DFT results

tetragonal AgCdCuPbSe<sub>4</sub> [No. 82]; GGA-PBEsol; theoretical band gap 0.00 eV
α-SnS [Pnma], -1% uniaxial strain along [001]; optPBE-vdW; theoretical band gap 1.08 eV; vs experiment: unstrained SnS (orthorhombic, Pnma): band gap 1.08 eV
tetragonal strontium zinc gallium silicide SrZn<sub>2</sub>GaSi [No. 107], uniaxial strain ε = +2.4% along [100]; HSE12s; theoretical band gap 0.00 eV
HfTiSi2S8 [I-4m2]; HSE06 hybrid DFT; theoretical band gap 1.81 eV
trigonal C<sub>4</sub>Si<sub>3</sub>Ti [No. 156], uniaxial strain ε = +0.8% along [1-100]; HSE06 hybrid DFT; theoretical band gap 1.68 eV
tetragonal potassium gallium hydride K<sub>2</sub>GaH<sub>5</sub> [No. 123]; HSE06 hybrid DFT; theoretical band gap 2.06 eV
CdPbF6 [R-3], -1.5% biaxial strain in the (0001) plane; DD-RSH-CAM; theoretical band gap 7.51 eV
rhombohedral rubidium iron fluoride RbFeF<sub>6</sub> [No. 166], lattice parameters set to RbRuF<sub>6</sub> values; RS-DDH; theoretical band gap 6.01 eV
tetragonal lanthanum yttrium vanadium oxide LaYV<sub>2</sub>O<sub>8</sub> [No. 119], at 6 GPa; TM; theoretical band gap 3.04 eV
Cd2MgZn3Te6 [P1]; GW (G0W0@r2SCAN); theoretical band gap 2.29 eV
tetragonal intermetallic NiPt [No. 123], lattice parameters set to RuPt values; PBEsol+DMFT; theoretical band gap 0.00 eV; vs experiment: unstrained Pt0.5Ni0.5 (alloy, disordered fcc, Fm-3m): band gap 0 eV (a metal, no gap)
tetragonal intermetallic TiPd<sub>6</sub>In [No. 123]; HISS; theoretical band gap 0.00 eV
tetragonal cobalt nickel silicide CoNiSi<sub>2</sub> [No. 99]; AM05; theoretical band gap 0.00 eV
TaW4 [R-3m], +2% biaxial strain in the (11-20) plane; HISS; theoretical band gap 0.00 eV
monoclinic AgCNS, at 12 GPa; HSE06 hybrid DFT; theoretical band gap 2.56 eV; vs experiment: AgCNS (C2/c): band gap 3.4 eV (powder, nanostructure, diffuse reflectance)
tetragonal cadmium tin zinc telluride CdSnZn<sub>2</sub>Te<sub>4</sub> [No. 82], [001] axis strained by +1.5%, remaining dimensions unchanged; GGA-PBEsol; theoretical band gap 0.33 eV